DFT results

Tl-2212 (Tl-2212)
functional: revPBE
calculated energy gap: 0.00 eV

thorium oxyselenide (P4/nmm), geometry optimized with r2SCAN
functional: PBE0
calculated energy gap: 2.28 eV
measured: band gap 1.65 eV (single crystal, single-crystal optical absorption)